r2SCAN predicts that Nb<sub>5</sub>Mn<sub>4</sub>Ru [P4/mmm, #123] has a lattice constant a of 3.070 Å, a lattice constant c of 15.41 Å, a density of 8.979 g/cm³ and a mean distance to the nearest neighbour of 2.644 Å.
PBEsol predicts that Pd<sub>3</sub>Co [P6<sub>3</sub>/mmc, #194] (biaxial ε<sub>∥</sub> = +1.5%, (0001) plane) has a lattice constant a of 5.463 Å, a lattice constant c of 4.323 Å, a density of 11.24 g/cm³, a mean distance to the nearest neighbour of 2.656 Å, a shortest distance from Pd to its first shell of neighbours of 2.656 Å and a longest distance from Pd to its first shell of neighbours of 2.790 Å.
r2SCAN gives NbWRuNi5 [Pmm2] a lattice constant a of 3.634 Å, a lattice constant b of 3.751 Å, a lattice constant c of 7.237 Å, a density of 11.30 g/cm³, a mean distance to the nearest neighbour of 2.542 Å and a shortest distance from Ni to its first shell of neighbours of 2.498 Å.
r2SCAN gives NbSn<sub>2</sub> [Fddd, #70] (biaxial ε<sub>∥</sub> = -0.8%, (001) plane) a lattice constant a of 5.644 Å, a lattice constant b of 9.810 Å, a lattice constant c of 19.31 Å, a density of 8.209 g/cm³, a mean distance to the nearest neighbour of 2.880 Å and a shortest distance from Sn to its first shell of neighbours of 2.874 Å. Experimentally, NbSn2 (Fddd) has a = 5.626, b = 9.874, c = 19.116 Å (diffraction, on the paper's own axes). Experimentally, unstrained NbSn2 (Fddd) has a density of 8.08 g/cm³.
r2SCAN predicts that GeSi<sub>6</sub>C [Amm2, #38] (-0.75% strain applied along the [001] axis) has a lattice constant a of 3.674 Å, a lattice constant b of 7.412 Å, a lattice constant c of 10.35 Å, a density of 2.982 g/cm³, a mean distance to the nearest neighbour of 2.144 Å and a shortest distance from Ge to its first shell of neighbours of 2.292 Å.
PBEsol gives LuScCu<sub>2</sub>Si<sub>2</sub> [P-6m2, #187] a lattice constant a of 4.060 Å, a lattice constant c of 13.59 Å, a density of 6.902 g/cm³ and a mean distance to the nearest neighbour of 2.514 Å.
PBEsol gives NiZrGeAs [P4/nmm] a lattice constant a of 3.715 Å, a lattice constant c of 9.108 Å, a density of 7.859 g/cm³, a mean distance to the nearest neighbour of 2.537 Å, a shortest distance from Ge to its first shell of neighbours of 2.627 Å and a longest distance from Ge to its first shell of neighbours of 2.868 Å.
PBEsol predicts that HgAsP [P3m1, #156] has a lattice constant a of 3.412 Å, a lattice constant c of 6.879 Å, a density of 7.339 g/cm³ and a mean distance to the nearest neighbour of 2.683 Å.
r2SCAN predicts that Sc<sub>3</sub>HfN<sub>4</sub> [Cmmm, #65] has a lattice constant a of 6.376 Å, a lattice constant b of 9.010 Å, a lattice constant c of 3.185 Å, a density of 6.705 g/cm³, a mean distance to the nearest neighbour of 2.239 Å and a shortest distance from N to its first shell of neighbours of 2.223 Å.
r2SCAN gives TaNbW<sub>2</sub>Ru<sub>4</sub>Co<sub>8</sub> [I4mm, #107] a lattice constant a of 5.224 Å, a lattice constant c of 14.66 Å, a density of 12.60 g/cm³ and a mean distance to the nearest neighbour of 2.549 Å.
r2SCAN gives CaNiSi<sub>3</sub> [Cmmm, #65] a lattice constant a of 3.903 Å, a lattice constant b of 21.27 Å, a lattice constant c of 4.018 Å, a density of 3.645 g/cm³ and a mean distance to the nearest neighbour of 2.426 Å.
r2SCAN predicts that Mn2IrCo2PdGa2 [P-4m2] (at 4 GPa) has a lattice constant a of 4.179 Å, a lattice constant c of 5.867 Å, a density of 10.79 g/cm³, a mean distance to the nearest neighbour of 2.548 Å, a shortest distance from Ga to its first shell of neighbours of 2.550 Å and a longest distance from Ga to its first shell of neighbours of 2.555 Å.
r²SCAN+rVV10 gives MoReS<sub>4</sub> [P-6m2, #187] a lattice constant a of 3.202 Å, a lattice constant c of 12.21 Å, a density of 6.283 g/cm³, a mean distance to the nearest neighbour of 2.401 Å, a shortest distance from S to its first shell of neighbours of 2.390 Å and a longest distance from S to its first shell of neighbours of 2.412 Å.
r2SCAN gives Pt7Ni3 [C2/m] (no spin) a lattice constant a of 13.79 Å, a lattice constant b of 3.838 Å, a lattice constant c of 5.407 Å, a density of 18.32 g/cm³ and a mean distance to the nearest neighbour of 2.641 Å.
HSE06 gives Ga<sub>3</sub>AlN<sub>3</sub>P [R3m, #160] (biaxial ε<sub>∥</sub> = -1%, (0001) plane) a lattice constant a of 6.590 Å, a lattice constant c of 8.262 Å, a density of 4.956 g/cm³, a mean distance to the nearest neighbour of 1.986 Å, a shortest distance from P to its first shell of neighbours of 2.194 Å and a longest distance from P to its first shell of neighbours of 2.225 Å.
r2SCAN predicts that Ga3BN2P2 [P3m1] (at 12 GPa) has a lattice constant a of 3.287 Å, a lattice constant c of 11.14 Å, a density of 4.938 g/cm³, a mean distance to the nearest neighbour of 1.944 Å, a shortest distance from B to its first shell of neighbours of 1.893 Å and a longest distance from B to its first shell of neighbours of 1.949 Å.